Comparing methods with experiment: volume

Ga2(SO4)(TeO3)(OH)2 (P21/m)
- calculated, r2SCAN+D4: 11.28 Å³/atom
- calculated, r2SCAN+rVV10: 11.23 Å³/atom
- measured: 11.27 Å³/atom (100 K, diffraction)

C3H6Cl6Si3 (P-1)
- calculated, PET-OMat-S+D3(BJ) (machine-learned potential): 16.8 Å³/atom
- calculated, rVV10: 16.49 Å³/atom
- calculated, r2SCAN+D3(BJ)-ATM: 17.05 Å³/atom
- calculated, r2SCAN+D3(BJ): 16.83 Å³/atom
- calculated, HSE06+D3(BJ): 16.72 Å³/atom
- measured: 17.37 Å³/atom (293 K, diffraction)

KCr(PO4)F (Pna21)
- calculated, r2SCAN+U: 13.31 Å³/atom
- measured: 13.37 Å³/atom (diffraction)

HoCuAs2 (P4/nmm)
- calculated, r2SCAN meta-GGA: 18.39 Å³/atom
- calculated, MACE-MPA-0 (machine-learned potential): 18.76 Å³/atom
- calculated, DFT (PBEsol): 17.9 Å³/atom
- measured: 18.34 Å³/atom (diffraction)

CsSi2BO6 (I41/acd)
- calculated, r2SCAN meta-GGA: 13.78 Å³/atom
- measured: 13.66 Å³/atom (diffraction)

KVP2O7 (P21/c)
- calculated, r2SCAN+U: 13.29 Å³/atom
- measured: 13.21 Å³/atom (diffraction)

CeAuCd (P-62m)
- calculated, r2SCAN meta-GGA: 24.57 Å³/atom
- measured: 24.18 Å³/atom (diffraction)

C5H3Ag2N3O5 (P21/c)
- calculated, r2SCAN+rVV10: 10.63 Å³/atom
- measured: 11.20 Å³/atom (150 K, diffraction)